DFT results

cubic sodium selenoantimonate (+2.4% biaxial strain in the (001) plane, other dimensions held) was studied in SevenNet-0 (machine-learned potential), where its total energy per atom referenced to zero strain equals 4.021 meV/atom and its average in-plane stress (σ$_{xx}$ + σ$_{yy}$)/2 (tensile > 0) equals 0.936 GPa.
KBaMnO$_{3}$ in #64 was studied in PBE+U, where its unit cell dimension a equals 5.951 angstrom, its lattice parameter b equals 11.52 angstrom and its unit-cell edge length c equals 13.02 angstrom.
Within GFN1-xTB (tight binding), a sheet of WS$_{2}$ (tungsten disulphide) (+3.2% uniaxial strain in its plane, at right angles to a shortest lattice vector) is found to have a calculated minimum direct energy gap of 1.931 eV.
Within MS2, WMoCSi in #25 (+1% biaxial strain in the (100) plane) is found to have an average DOS within approximately ±0.2 eV of the Fermi level of 0.483 states/eV per atom and a Fermi-surface average of v$_{F}$ of 3.655 10⁵ m/s.
Within MS2, a sheet of GeSb2Te4 is found to have a calculated band gap of 0.5 eV.
wurtzite cuprous chloride in #186 (-0.8% uniaxial strain along [1-100]) was studied in GFN1-xTB (tight binding), where its hole effective mass (harmonic mean over directions) equals 2.644 m_0, its total energy per atom referenced to zero strain equals 0.151 meV/atom and its applied uniaxial stress (σ > 0 for tension) equals -0.286 GPa. In the lab, unstrained CuCl (F-43m) shows a hole mass of 2 m_e (experimental value from a literature table).
Within LDA, La$_{2}$ScAlO$_{6}$ in #123 is found to have a theoretical density of 6.371 g/cm^3, a mean NN distance of 2.052 angstrom, a unit cell dimension a of 3.894 angstrom, a unit-cell edge length c of 7.661 angstrom and a mean bond length between the Sc site and its 6 nearest neighbours of 1.974 angstrom.
Within PBEsol, ZrSi$_{3}$C$_{4}$ in #156 is found to have a hole effective mass (harmonic mean over directions) of 0.434 m_0.
Within PBE, Al2AsSb in P3m1 is found to have a unit cell dimension a of 4.219 angstrom, a unit-cell edge length c of 6.954 angstrom, a theoretical density of 3.882 g/cm^3 and a mean NN distance of 2.545 angstrom.
Within MACE-MPA-0 (machine-learned potential), Pb$_{6}$C$_{5}$ in #12 is found to have a bulk modulus B of 71 GPa.
Nb$_{4}$V$_{2}$As$_{5}$ in #72 was studied in PBE, where its volume equals 16 Å³ per atom.
PbGe$_{4}$Se$_{3}$Te$_{2}$ in #160 (-1.2% biaxial strain in the (0001) plane) was studied in optB88-vdW, where its calculated minimum direct energy gap equals 0.728 eV.
Within RPBE, Li$_{2}$AgSn in #225 is found to have a volume of 18 Å³ per atom. Experiment gives Li2AgSn (Fm-3m) a volume of 17.68 Å³/atom (diffraction).
Bi$_{2}$RuFeO$_{6}$ in #146 was studied in SevenNet-0 (machine-learned potential) (remark: without LO-TO splitting), where its maximum zone-center phonon frequency (no LO-TO splitting) equals 508 cm-1.
Within rSCAN, Mn$_{3}$Co$_{3}$Ni$_{2}$ in #99 is found to have a net magnetization of 2.1 μB per atom.
Within PBE+rVV10L, hexagonal-diamond Ge in P63/mmc (-2% biaxial strain in the (0001) plane) is found to have a total energy per atom referenced to zero strain of 9.907 meV/atom and an average in-plane stress (σ$_{xx}$ + σ$_{yy}$)/2 (tensile > 0) of -3.409 GPa.
HfNF in P-1 was studied in PBE, where its unit cell dimension a equals 5.574 angstrom, its lattice parameter b equals 5.612 angstrom, its unit-cell edge length c equals 5.787 angstrom, its theoretical density equals 8.513 g/cm^3, its mean NN distance equals 2.069 angstrom and its minimum first-shell distance around F equals 2.100 angstrom.
B2 cesium chloride was studied in HSE06@PBE, where its calculated minimum direct energy gap equals 6.643 eV. Experiment gives CsCl (Pm-3m) a band gap of 8.3 eV (CsCl type, mostly low-temperature values).
Within PBEsol, GaAlO$_{3}$ in #8 (+1.5% biaxial strain in the (100) plane) is found to have an electron band mass of 0.31 m_0.
Within r²SCAN, Rb$_{2}$K$_{2}$Cr$_{2}$O$_{5}$ in #14 is found to have a net magnetization of 0.5 μB per atom.
Within SevenNet-l3i5 (machine-learned potential), Sc2InN3 in P-3m1 is found to have a bulk modulus B of 180 GPa.
Pb2Sc2Se5 in P3m1 (P3m1 order with 29% unlike pairs) was studied in PET-OMAD-S (machine-learned potential) (remark: doubtful: it includes the strain energy of another functional's geometry), where its ΔE relative to the P-3m1 ordered structure (29% unlike pairs) equals 54.95 meV/atom.
ordered Zr$_{0.25}$Ti$_{0.75}$Si in #47 was studied in PET-MAD-S 1.6 (machine-learned potential), where its volume equals 15 Å³ per atom.
In2GeSiO7 in Cm was studied in PBE, where its Voigt–Reuss–Hill shear modulus equals 50.64 GPa, its Young's modulus (Voigt–Reuss–Hill average) equals 134.5 GPa, its Poisson's ratio (Voigt–Reuss–Hill average) equals 0.328, its longitudinal wave velocity of the polycrystalline aggregate equals 6.181 km s⁻¹ and its polycrystalline shear wave velocity equals 3.130 km s⁻¹.